{"formula": "film of tetragonal In(101) on GaSe(0001) [P-6m2]", "xc": "r2SCAN+rVV10 with HSE06 band edges", "remark": "this method failed a lab check: a barrier's change between two metals on one substrate", "n-type Schottky barrier height [eV]": 0.368, "p-type Schottky barrier height [eV]": 1.41}
{"formula": "hexagonal TaSi2(0001)/tetragonal SnF4(001) interface", "xc": "r2SCAN+rVV10", "minimum interfacial distance [angstrom]": 1.64, "interfacial dipole [eV]": -2.78}
{"formula": "hexagonal Sc5Si3(10-10)/orthorhombic InGaN2(100) [wurtzite (11-20)] interface", "xc": "r2SCAN+rVV10", "remark": "this method failed a lab check: work of separation", "work of separation [J m-2]": 3.09}
{"formula": "I41/a CaWO4(101) on P63mc GaN(10-10)", "xc": "r2SCAN+rVV10 with HSE06 band edges", "VBM of CaWO4 relative to GaN [eV]": -2.02, "CBM of CaWO4 relative to GaN [eV]": 0.366}
{"formula": "LaOBr", "sg": "P4/nmm", "observed": "volume 21.31 Å³/atom (diffraction)", "xc": "r2SCAN+rVV10", "cell volume per atom [Å^3/atom]": 21.2}
{"formula": "Pnma GaO2H(100) on I4/mmm Sr4P2O(101)", "xc": "r2SCAN+rVV10", "work of separation [J m-2]": 0.728, "minimum interfacial distance [angstrom]": 2.12, "interfacial dipole [eV]": 0.946}
{"formula": "LuRu2Ga", "sg": "Fm-3m", "xc": "r2SCAN meta-GGA", "shear modulus μ [GPa]": 59, "modulus of elasticity in tension [GPa]": 160}
{"formula": "Fm-3m CaO(100) on P63mc GaN(11-20)", "observed": "the interface of GaN with CaO: valence band offset 1 eV (GaN's edge is the higher, film, XPS), conduction band offset 2.5 eV (CaO's edge is the higher, film, XPS)", "xc": "r2SCAN+rVV10 with HSE06 band edges", "VBM of CaO relative to GaN [eV]": -0.672, "CBM of CaO relative to GaN [eV]": 1.44}
{"formula": "I41/a CaMoO4(001) on P21 HfZrO4(001) [ferroelectric hafnia (100)]", "xc": "r2SCAN+rVV10 with HSE06 band edges", "VBM of CaMoO4 relative to HfZrO4 [eV]": -0.618, "CBM of CaMoO4 relative to HfZrO4 [eV]": -1.52}
{"formula": "cubic Ge(110)/orthorhombic Na2PtO2(001) interface", "xc": "r2SCAN+rVV10", "work of separation [J m-2]": 0.534, "minimum interfacial distance [angstrom]": 3.03, "interfacial dipole [eV]": 2.00}
{"formula": "Hf(0001) coating on Sr-terminated SrHfO3(010) (orthorhombic perovskite structure)", "xc": "r2SCAN+rVV10", "remark": "this method failed a lab check: a work of adhesion's change between two substrates", "work of separation [J m-2]": 1.35, "adhesion energy Wad (capped at twice the metal's surface energy) [J m-2]": 1.35, "Young–Dupré contact angle [deg]": 112}
{"formula": "hexagonal MoTe2(0001)/trigonal La2O2S(0001) interface", "xc": "r2SCAN+rVV10", "work of separation [J m-2]": 0.365, "minimum interfacial distance [angstrom]": 3.25, "interfacial dipole [eV]": 0.116}
{"formula": "cubic BaF2(111)/rhombohedral Bi2Se3(0001) stack", "xc": "r2SCAN+rVV10 with HSE06 band edges", "VBM of BaF2 relative to Bi2Se3 [eV]": -3.64, "CBM of BaF2 relative to Bi2Se3 [eV]": 4.97}
{"formula": "P63/mmc Ti(0001) on R-3m B6P(01-12), fit 2", "xc": "r2SCAN+rVV10 with HSE06 band edges", "remark": "this method failed a lab check: a barrier's change between two metals on one substrate", "n-type Schottky barrier height [eV]": 1.18, "p-type Schottky barrier height [eV]": 2.02}
{"formula": "InxGa1−xAs (x = 0.125)/AlAs heterojunction (substrate: In0.125Ga0.875As(001))", "xc": "HSE06 with spin–orbit coupling", "CBM of AlAs relative to In0.125Ga0.875As [eV]": 0.312, "VBM of In0.125Ga0.875As relative to AlAs [eV]": 0.570, "calculated energy gap of In0.125Ga0.875As [eV]": 1.05, "calculated energy gap of AlAs [eV]": 1.93}
{"formula": "RaAcFe2O5", "sg": "P4/mmm, tetragonal", "xc": "r2SCAN meta-GGA", "total magnetic moment per atom [μ_B/atom]": 0.00}
{"formula": "cubic Fe(110)/cubic CaO(100) interface, coincidence cell 2", "xc": "r2SCAN+rVV10", "remark": "this method failed a lab check: work of separation", "work of separation [J m-2]": 1.00}
{"formula": "bilayer ThS3", "xc": "r2SCAN+rVV10", "kn [GPa/nm]": 44.1, "tangential interface stiffness (Kt) [GPa/nm]": 19.8, "interlayer gap between outermost atomic planes [angstrom]": 2.83}
{"formula": "Pnnm RuP2(101) on Pnnm FeAs2(101)", "xc": "r2SCAN+rVV10", "work of separation [J m-2]": 2.72, "minimum interfacial distance [angstrom]": 2.29, "interfacial dipole [eV]": 0.205}
{"formula": "Au(111)/monolayer MoTe2 contact", "xc": "r2SCAN+rVV10 with HSE06 band edges", "remark": "this method failed a lab check: a barrier's change between two contacts, against spectra", "n-type Schottky barrier height [eV]": 0.623, "p-type Schottky barrier height [eV]": 0.753}
{"formula": "Ga8As7N", "sg": "F-43m, cubic", "case": "(110) surface plane", "xc": "r2SCAN meta-GGA", "surface energy per unit area [J m-2]": 0.58}
{"formula": "cubic TaC(100)/hexagonal BeO(10-10) interface, coincidence cell 2", "xc": "r2SCAN+rVV10", "minimum interfacial distance [angstrom]": 2.14, "interfacial dipole [eV]": 0.0375}
{"formula": "cubic Ta(100)/tetragonal YB4(001) interface, coincidence cell 3", "xc": "r2SCAN+rVV10", "work of separation [J m-2]": 6.31, "minimum interfacial distance [angstrom]": 2.25, "work function of Ta minus that of YB4 [eV]": -0.358}
{"formula": "NbPt electrode on a-HfSiO4", "xc": "r2SCAN with HSE06 band edges", "remark": "a learned potential made the glass; doubtful", "p-type Schottky barrier height [eV]": 4.54}
{"formula": "monolayer MoTe2 on Td-WTe2", "xc": "r2SCAN+rVV10", "Wad (unrelaxed) [J m-2]": 0.298, "monolayer–substrate separation [angstrom]": 3.49, "contact work function [eV]": 4.70, "vacuum level shift on adding the 2D layer [eV]": 0.0194}
{"formula": "Ta2WZn", "sg": "Fm-3m, cubic", "xc": "r2SCAN meta-GGA", "ρ_calc [g cm⁻³]": 15.35, "formation energy with respect to competing phases [meV/atom]": 182, "E_coh [eV atom⁻¹]": 6.28, "density of states at the Fermi energy [per eV per atom]": 0.19}
{"formula": "GaAs/ZnSe1−xTex (x = 0.25) heterojunction (substrate: GaAs(110))", "xc": "HSE06 with spin–orbit coupling", "remark": "this method failed a lab check: barrier for electrons", "CBM of ZnSe0.75Te0.25 relative to GaAs [eV]": 0.168}
{"formula": "Fm-3m CaO(100) on R-3c AlF3(01-12)", "xc": "r2SCAN+rVV10 with HSE06 band edges", "VBM of CaO relative to AlF3 [eV]": 8.18, "CBM of CaO relative to AlF3 [eV]": 2.75}
{"formula": "Pna21 ZnGeN2(010) on 4H SiC(11-20)", "xc": "r2SCAN+rVV10", "work of separation [J m-2]": 4.71, "minimum interfacial distance [angstrom]": 1.73, "interfacial dipole [eV]": -0.689}
{"formula": "I4/mmm In(110) on Pm-3m YbIn(100)", "xc": "r2SCAN+rVV10", "work of separation [J m-2]": 1.81, "minimum interfacial distance [angstrom]": 3.13, "work function of In minus that of YbIn [eV]": 1.11}
{"formula": "Y5Ge3/Si(100) Schottky junction", "xc": "r2SCAN meta-GGA", "interface energy per unit area [J m-2]": 0.328}
{"formula": "cubic HfW2(111)/hexagonal K3Sb(0001) interface", "xc": "r2SCAN+rVV10", "remark": "this method failed a lab check: work of separation", "work of separation [J m-2]": 1.25}